DFT results

| Compound | Symmetry | System | Theory | Remark | Result | expt. |
|---|---|---|---|---|---|---|
| Pt$_3$CuBe$_4$ | #229 | (1 0 0) face | r²SCAN | - | workfunction 4.29 eV | - |
| beta-PbO | Pbcm | - | vdW-DF3-opt2 | - | mean atomic volume 19.6 Å3/atom | volume 19.08 Å³/atom (diffraction) |
| Ba$_4$HO | #74 | - | r²SCAN | - | calculated VBM–CBM gap 0.00 eV | - |
| WO3 | P-3 | - | r²SCAN | - | mean atomic volume 14.3 Å3/atom | WO3 (P21/c): volume 13.24 Å³/atom (diffraction) |
| NbCuAg | #187 | - | r²SCAN | - | calculated VBM–CBM gap 0.00 eV | - |
| BaCa$_3$Te$_2$Se$_2$ | #129 | (1 1 0) face | r²SCAN+rVV10 | - | surface energy per unit area 0.41 J m⁻² | - |
| Cs$_3$Rb$_3$Sr$_4$Nb$_2$O$_{12}$ | #12 | - | r²SCAN+rVV10 | - | calculated VBM–CBM gap 3.23 eV | - |
| Na$_2$Ni$_4$CuSn$_3$ | #139 | - | r²SCAN+rVV10 | - | heat of formation -0.13 eV/atom | - |
| ZrTaSi$_2$AsSe | #129 | - | r²SCAN | - | elastic shear modulus 59 GPa; Young's modulus 137 GPa | - |
| Ti$_{11}$GeSi$_4$ | #97 | - | r²SCAN | - | heat of formation -0.62 eV/atom | - |
| Li$_2$MgGeS$_4$ | #82 | - | r²SCAN, averaged at 300 K, over all directions | - | average hole effective mass 2.17 m₀ | - |
| CsTh$_6$Ga$_2$Al$_5$Ge$_2$Si$_9$ | #187 | - | r²SCAN | - | γ (most stable face and termination) 0.36 J m⁻²; work function Φ for the most stable facet and termination 1.28 eV | - |
| ZnSn2Se5 | P-1 | - | r²SCAN+rVV10 | - | B$_0$ 44 GPa | - |
| La$_6$TeO$_{12}$ | #148 | - | r²SCAN | - | mean atomic volume 16.2 Å3/atom | - |
| Bi$_{15}$Te$_{22}$ | #8 | non-spin-polarized | r²SCAN+rVV10 | - | mean atomic volume 41.8 Å3/atom | - |
| Au7Al16As | Fm-3m | - | r²SCAN | - | elastic shear modulus 53 GPa; Young's modulus 138 GPa | - |
| Sm4Cd2PdPtO12 | P21/c | - | HSE06 | 4f levels left out | calculated VBM–CBM gap 2.38 eV | - |
| Mg$_2$Be$_6$Te$_7$Se | #115 | - | r²SCAN+rVV10 | - | mean atomic volume 24.1 Å3/atom | - |
| K$_3$BiS$_3$ | #198 | (1 1 0) face | r²SCAN+rVV10 | - | surface energy per unit area 0.36 J m⁻² | - |
| Zn$_3$Al$_2$Ge$_3$As$_8$ | #217 | - | r²SCAN+rVV10, with faces that a learned potential relaxed and DFT didn't | - | E$_{form}$ of a 5 nm particle from MLFF-relaxed slabs not re-relaxed in DFT -0.113 eV/atom | - |
| Mg$_{11}$Mo$_{12}$O$_{48}$ | #2 | - | r²SCAN+U | - | B$_0$ 51 GPa | - |
| Ca$_4$SiS$_2$ | #63 | (0 1 1) face | r²SCAN | - | surface energy per unit area 0.56 J m⁻² | - |
| Ta$_4$Ag$_3$Al$_4$C$_2$ | #164 | - | r²SCAN | - | elastic shear modulus 80 GPa; Young's modulus 204 GPa | - |
| BiSbSe$_3$ | #14 | - | r²SCAN+D4 | - | elastic shear modulus 13 GPa; Young's modulus 33 GPa | - |
| BaSi2O2N2 | P21/c | - | r²SCAN | - | magnetization M 0.00 μ_B/atom | - |
| Al$_2$HfO$_5$ | #63 | - | r²SCAN | - | mean atomic volume 11.0 Å3/atom | - |
| Cu$_2$S | #96 | - | r²SCAN+rVV10 | - | magnetization M 0.00 μ_B/atom | - |
| Ge$_5$Si$_3$ | #215 | (2 1 1) face | r²SCAN | may be polar | surface energy per unit area 1.31 J m⁻² | - |
| Sc4Zr2C5 | C2/m | - | r²SCAN | - | density 4.38 g cm⁻³; energy relative to competing phases 57 meV/atom; cohesive energy of the solid 6.68 eV/atom; DOS(E$_F$) 0.07 per eV per atom | - |
| calcite-type GaBO$_3$ | - | oxygen vacancy | the study of a defect (r²SCAN, against HSE06's band edges) | - | E$_f$(defect) at E$_F$ = (E$_V$ + E$_C$)/2 for the most favorable chemical potentials 2.37 eV | - |
| Cs$_4$Na$_2$Li$_2$Cu$_2$Ga$_2$Se$_5$S$_3$ | #5 | (0 0 1) face | r²SCAN | may be polar | surface energy per unit area 0.75 J m⁻² | - |
| Ag$_3$PbZn$_4$In(AsO$_4$)$_6$ | #5 | neutral zinc vacancy, Zn-rich growth conditions | r²SCAN | - | formation energy 5.27 eV | - |